First-principles data

According to r2SCAN, Cu3Au-type NiPt3 (under +2.25% shear between [110] and [001]) (remark: without LO-TO splitting) has a highest zone-center phonon of 213 cm⁻¹.
According to PBEsol, CuAsS (space group P-3m1) (remark: without LO-TO splitting) has a highest zone-center phonon of 352 cm⁻¹.
At the PBEsol level, CdZn3Ge2O8 (space group R-3m) shows a bulk modulus of 177 GPa.
According to optB86b-vdW, PtSnY (space group P63mc) has a density of states within about 0.2 eV of the Fermi level of 0.608 states/eV per atom.
According to HSEsol+SOC, Lu3N2 (space group P-3m1) (on the lattice of Sc3N2) has a calculated band gap of 0.00 eV.
According to rev-vdW-DF2, InNiPdSn (space group F-43m) has a calculated band gap of 0.00 eV.
At the LDA level, omega-columbium (space group P6/mmm) shows a volume of 17.5 Å³ per atom. In experiments on Nb (Im-3m), the volume is 18.56 Å³/atom (diffraction).
At the PBEsol level, ordered CsSnBrCl1.5I0.5 (space group Amm2) shows a hole mass (harmonic mean over directions) of 0.101 m_e and a highest zone-centre vibration of the computed cell of 236.0 cm⁻¹.